Computed values

VAu5 (space group No. 10) | MACE-MPA-0 (machine-learned potential) | atomic volume: 17.6 A^3/atom
CSi7 (space group C2/m) | PET-OMat-S (machine-learned potential) | atomic volume: 18.9 A^3/atom
Nb3VO10 (space group No. 6) | r2SCAN+D3(BJ) | atomic volume: 13.5 A^3/atom
BaLaAu2Sn2 (space group No. 164) | PET-OMat-S (machine-learned potential) | atomic volume: 29.1 A^3/atom
SrPb3 (space group Pm-3m) | PET-OMAD-S (machine-learned potential) | atomic volume: 30.2 A^3/atom; vs experimental value: SrPb3 (P4/mmm): volume 30.84 Å³/atom (diffraction)
NiAuSnBi (space group No. 156) | PBEsol | atomic volume: 20.6 A^3/atom
TaNb3C2 (space group No. 26) | PBEsol | atomic volume: 13.7 A^3/atom
Fe3Al4 (space group No. 12) | r2SCAN | atomic volume: 13.4 A^3/atom
Np2Pd2In (space group No. 127) | LDA (remark: not the ground state) | atomic volume: 20.6 A^3/atom
Cs2Rb2OAt2 (space group No. 139) | r2SCAN | atomic volume: 45.3 A^3/atom
Ti6AlCdP (space group P-62c) | r2SCAN | atomic volume: 16.8 A^3/atom
TaTi2W4Cr (space group No. 12) | PET-OMat-S (machine-learned potential) | atomic volume: 15.9 A^3/atom
Rb2CdCl2Br2 (space group I4/mmm) | PBEsol | atomic volume: 32.5 A^3/atom
Ta4Se9S3 (space group No. 6) | r2SCAN+D3(BJ) | atomic volume: 20.8 A^3/atom
ZnGa2SiAs4 (space group I-42m) | HSE06 | atomic volume: 22.3 A^3/atom
Sc2TeSe (space group No. 123) | PBEsol | atomic volume: 22.2 A^3/atom
MgZn2Se2Te (space group No. 44) | r2SCAN | atomic volume: 25.9 A^3/atom
FePt4Zn (space group No. 123) | MACE-MPA-0 (machine-learned potential) | atomic volume: 14.7 A^3/atom
Fe2Ir (space group No. 63) | PET-OMat-S (machine-learned potential) (remark: not the ground state) | atomic volume: 11.7 A^3/atom
LiCu3 (space group No. 166) | r2SCAN+rVV10 | atomic volume: 11.4 A^3/atom
Ru2Ir2CuAl3 (space group No. 166) | PBEsol | atomic volume: 13.1 A^3/atom
CoIrGe2 (space group No. 4) | SevenNet-0 (machine-learned potential) | atomic volume: 14.3 A^3/atom
Mg2Ag3In (space group Cmmm) | PET-OMat-S (machine-learned potential) | atomic volume: 19.1 A^3/atom
Ba3SrCu2O6 (space group C2) | MACE-MPA-0 (machine-learned potential) | atomic volume: 16.9 A^3/atom